DFT results

Task: estimate the DFT-PBE result for CuAu-ordered GaInP$_2$.
Answer: density 4.346 g/cm³, mean distance to the nearest neighbour 2.449 Å, lattice constant a 4.042 Å, lattice constant c 5.763 Å and mean distance from the P site to its 4 nearest neighbours 2.484 Å

Task: estimate the DFT-r2SCAN result for MgLiH$_2$ (P4/mmm, No. 123).
Answer: density 1.163 g/cm³, mean distance to the nearest neighbour 2.030 Å, lattice constant a 3.729 Å and mean distance from the Mg site to its 4 nearest neighbours 1.864 Å

Task: estimate the DFT-PBEsol result for HfSi$_3$O$_8$ (P3m1, No. 156).
Answer: density 2.732 g/cm³, mean distance to the nearest neighbour 1.638 Å, lattice constant a 5.439 Å, lattice constant c 9.269 Å and mean distance from the Hf site to its 4 nearest neighbours 1.904 Å

Task: estimate the r2SCAN+D3(BJ) result for AlB$_7$As$_8$ (Pmm2, No. 25).
Answer: density 3.798 g/cm³, mean distance to the nearest neighbour 1.964 Å, lattice constant a 3.423 Å, lattice constant b 7.443 Å, lattice constant c 12.05 Å and mean distance from the As site to its first shell of neighbours 1.962 Å

Task: estimate the DFT-PBE result for BiAlSc$_2$O$_6$ (R3, No. 146).
Answer: density 5.739 g/cm³, mean distance to the nearest neighbour 2.022 Å, lattice constant a 5.390 Å, lattice constant c 14.56 Å and mean distance from the Al site to its 6 nearest neighbours 1.978 Å

In the lab, CuSbS2 (chalcostibite, Pnma) shows a density of 4.959 g/cm³ (natural mineral, specific gravity).
Q: What does DFT-PBE give for CuSbS2 (C2/c)?
A: The density is 4.734 g/cm³, the mean distance to the nearest neighbour is 2.328 Å, the lattice constant a is 11.88 Å, the lattice constant b is 4.775 Å, the lattice constant c is 12.63 Å and the β of the conventional cell is 102.2 °.

Task: estimate the DFT-PBE result for NbVO$_4$ (P$\bar{4}$2$_1$m, No. 113).
Answer: density 5.169 g/cm³, mean distance to the nearest neighbour 1.979 Å, lattice constant a 4.724 Å, lattice constant c 5.983 Å and mean distance from the V site to its 6 nearest neighbours 2.007 Å

Task: estimate the DFT (LDA) result for Pt$_6$CoSi (P4/mmm, No. 123).
Answer: density 18.57 g/cm³, mean distance to the nearest neighbour 2.706 Å, lattice constant a 3.836 Å, lattice constant c 7.640 Å and mean distance from the Pt site to its 12 nearest neighbours 2.709 Å

Task: estimate the DFT-PBE result for Ag$_5$In$_3$O$_4$ (C2/m, No. 12).
Answer: density 6.439 g/cm³, mean distance to the nearest neighbour 2.139 Å, lattice constant a 11.71 Å, lattice constant b 7.577 Å, lattice constant c 6.420 Å and β of the conventional cell 120.9 °

Experiment gives GaAs (P63mc) a = 3.989, c = 6.564 Å (powder). Experiment gives GaAs (F-43m) a density of 5.32 g/cm³ (semi-insulating).
Task: estimate the DFT-PBE result for wurtzite GaAs (P63mc).
Answer: density 5.007 g/cm³, mean distance to the nearest neighbour 2.495 Å, lattice constant a 4.066 Å, lattice constant c 6.700 Å and shortest distance from Ga to another atom 2.495 Å

Q: What does DFT-PBEsol give for PdNiAuSb (P3m1, No. 156)?
A: The density is 10.90 g/cm³, the mean distance to the nearest neighbour is 2.588 Å, the lattice constant a is 3.900 Å and the mean distance from the Sb site to its 3 nearest neighbours is 2.556 Å.

In experiments on LaF3 (hexagonal, P-3c1), the density is 5.9 g/cm³ (298 K).
Task: estimate the DFT-PBE result for LaF$_3$ (P6$_3$/m, No. 176).
Answer: density 4.839 g/cm³, mean distance to the nearest neighbour 2.429 Å, lattice constant a 6.308 Å, lattice constant c 3.902 Å and mean distance from the F site to its 11 nearest neighbours 2.788 Å

Q: What does DFT-PBEsol give for Ag$_5$AsS$_4$ (Cmc2$_1$, No. 36)?
A: The density is 6.286 g/cm³, the mean distance to the nearest neighbour is 2.398 Å, the lattice constant a is 7.537 Å, the lattice constant b is 11.90 Å, the lattice constant c is 8.752 Å and the mean distance from the As site to its 3 nearest neighbours is 2.290 Å.

Q: What does DFT-PBE give for PbCu$_2$Ag (F$\bar{4}$3m, No. 216)?
A: The density is 10.37 g/cm³, the mean distance to the nearest neighbour is 2.843 Å, the lattice constant a is 6.566 Å and the mean distance from the Pb site to its 8 nearest neighbours is 2.843 Å.

Task: estimate the DFT-PBE result for ReTiSnTe$_6$ (Cm, No. 8).
Answer: density 6.693 g/cm³, mean distance to the nearest neighbour 2.773 Å, lattice constant b 3.671 Å, β of the conventional cell 113.2 ° and mean distance from the Re site to its 6 nearest neighbours 2.742 Å

Q: What does DFT-PBEsol give for SnAl$_2$SrO$_6$ (P4/mmm, No. 123)?
A: The density is 5.753 g/cm³, the mean distance to the nearest neighbour is 1.995 Å, the lattice constant a is 3.741 Å, the lattice constant c is 7.349 Å and the mean distance from the Sn site to its 12 nearest neighbours is 2.548 Å.

Measurements on BaCl2 (Pnma) find a density of 3.89 g/cm³ (298 K).
Task: estimate the PBE+D3(BJ) result for BaCl$_2$ (P$\bar{3}$m1, No. 164).
Answer: density 3.302 g/cm³, mean distance to the nearest neighbour 3.079 Å, lattice constant a 4.770 Å and shortest distance from Ba to another atom 3.079 Å

Task: estimate the DFT-PBEsol result for CoWGe (P$\bar{6}$2m, No. 189).
Answer: density 13.29 g/cm³, mean distance to the nearest neighbour 2.398 Å, lattice constant a 5.993 Å, lattice constant c 3.800 Å and mean distance from the W site to its 15 nearest neighbours 2.835 Å

Task: estimate the DFT-PBEsol result for B$_3$SbN$_2$As$_2$ (P3m1, No. 156).
Answer: density 5.439 g/cm³, mean distance to the nearest neighbour 1.766 Å, lattice constant a 3.051 Å, lattice constant c 12.57 Å and mean distance from the Sb site to its 3 nearest neighbours 2.224 Å

Task: estimate the DFT-PBE result for Zn$_2$BaSi$_2$ (Imm2, No. 44).
Answer: density 5.112 g/cm³, mean distance to the nearest neighbour 2.752 Å, lattice constant a 4.475 Å, lattice constant b 4.502 Å, lattice constant c 10.46 Å and mean distance from the Ba site to its 16 nearest neighbours 3.437 Å

Measurements on In3Sc (Pm-3m) find a = 4.477 Å (Cu3Au type).
Task: estimate the DFT-PBEsol result for AuCu3-type In$_3$Sc.
Answer: density 7.319 g/cm³, mean distance to the nearest neighbour 3.149 Å, lattice constant a 4.454 Å and mean distance from the Sc site to its 12 nearest neighbours 3.149 Å

Q: What does PBE+D3(BJ) give for Al$_2$B$_4$N$_5$As (P3m1, No. 156)?
A: The density is 3.501 g/cm³, the mean distance to the nearest neighbour is 1.721 Å, the lattice constant a is 2.679 Å, the lattice constant c is 18.47 Å and the mean distance from the As site to its 3 nearest neighbours is 2.071 Å.

Q: What does r2SCAN+D3(BJ) give for SnTiS$_2$Se$_2$ (P3m1, No. 156)?
A: The density is 4.742 g/cm³, the mean distance to the nearest neighbour is 2.542 Å, the lattice constant a is 3.621 Å, the lattice constant c is 11.98 Å and the mean distance from the Ti site to its 6 nearest neighbours is 2.517 Å.

As measured, TiO2 (Pbcn) has a density of 4350 kg/m³, or 4.35 g/cm³ (α-PbO2 type, orthorhombic, theoretical (X-ray) density) and a = 4.531, b = 5.501, c = 4.906 Å (powder, on the paper's own axes).
Task: estimate the DFT-PBE result for TiO$_2$-II.
Answer: density 4.221 g/cm³, mean distance to the nearest neighbour 1.875 Å, lattice constant a 4.579 Å, lattice constant b 5.574 Å, lattice constant c 4.923 Å and mean distance from the Ti site to its 7 nearest neighbours 2.156 Å